crystal & space group & system & functional & remark & result & expt. \\
\hline
Te & Pm-3m & at 3 GPa & AM05 & - & atomic volume 30.0 A^3/atom & Te (P3121) at ambient pressure: volume = 33.99 Å³/atom (diffraction) \\
β-Ti$_{3}$Au & Pm$\bar{3}$n, No. 223 & - & EAM (force field) & - & atomic volume 18.4 A^3/atom & volume = 16.54 Å³/atom (diffraction) \\
NiPt$_{2}$Au$_{9}$ & C2/m, No. 12 & +1.5% biaxial strain in the (001) plane & EAM (force field) & - & atomic volume 16.3 A^3/atom & - \\
Fe$_{2}$Pt$_{2}$Ga & C2/m, No. 12 & - & DFT (PBEsol) & - & lattice parameter along the a axis 8.387 angstrom; unit cell dimension b 3.720 angstrom; c-axis length 5.830 angstrom; density 14.13 g/cm³; mean nearest-neighbour distance 2.579 angstrom; mean separation ⟨d⟩ between gallium and its 12 closest neighbors 2.668 angstrom & - \\
LiF$_{2}$H & P6$_{3}$/mmc, No. 194 & - & RPA@r2SCAN & - & ΔH$_{f}$ -2.41 eV per atom & LiF2H (R-3m): formation enthalpy = -225.22 kcal/mol (298 K) \\
CdLa$_{3}$O & Pm$\bar{3}$m, No. 221 & - & PET-MAD-S 1.6 (machine-learned potential) & without LO-TO splitting & maximum zone-center phonon frequency (no LO-TO splitting) 319 1/cm & - \\
CaRu$_{2}$P$_{2}$ & Fmmm, No. 69 & - & r2SCAN-L & - & atomic volume 16.3 A^3/atom & - \\
zinc blende HgSe & F$\bar{4}$3m, No. 216 & +2% biaxial strain in the (110) plane & BEEF-vdW & - & elastic strain energy 4.430 meV atom⁻¹; average of the two in-plane principal stresses (tension taken as positive) 1.132 GPa & - \\